Calculated properties

| Formula | Symmetry | Case | Theory | Remark | Result | experiment |
|---|---|---|---|---|---|---|
| rhombohedral Ga (elemental gallium) | R3̄m, rhombohedral | at 1 gigapascals | r²SCAN | doubtful: two programs disagree under PBEsol | lattice constant c 18.28 Å | - |
| orthorhombic MgHg₃S₃Te | Pmn2₁, orthorhombic | in the unit cell of CdHg₃S₃Te | GGA-PBEsol | without LO-TO splitting | maximum zone-center phonon frequency (no LO-TO splitting) 322 cm^-1 | - |
| hexagonal FeGe | P6/mmm | - | GGA-PBEsol | without LO-TO splitting | maximum zone-center phonon frequency (no LO-TO splitting) 347 cm^-1 | FeGe (cubic B20, P213): highest zone-centre phonon = 290 cm⁻¹ (single crystal, far-infrared reflectivity) |
| TaRuCo | P63/mmc | - | PET-OMat-S (machine-learned potential) | - | G_VRH 95.49 GPa; polycrystalline Young's modulus (Hill) 253.2 GPa; elastic stiffness constant C11 397.1 GPa; elastic stiffness constant C12 193.8 GPa; elastic stiffness constant C13 148.3 GPa; elastic stiffness constant C33 407.4 GPa | - |
| cubic ScZrW₄ | F4̄3m, cubic | - | GGA-PBEsol | - | Poisson's ratio (Voigt–Reuss–Hill average) 0.327; speed of sound (longitudinal, polycrystalline) 4.911 km/s; vt (polycrystal) 2.490 km/s; Debye temperature (elastic) 316.8 K | - |
| trigonal GaBiCl₆ | P312, trigonal | - | LDA | - | computed electronic band gap 3.2 eV | - |
| In2S3 | R-3 | - | MACE-MPA-0 (machine-learned potential) | - | average volume per atom 23 Å3/atom | In2S3 (R-3c): volume = 21.83 Å³/atom (diffraction) |
| HfV3 | Fm-3m | - | HSE | - | lowest q = 0 optical phonon frequency ν_opt (minus sign if imaginary) 36.55 cm^-1 | - |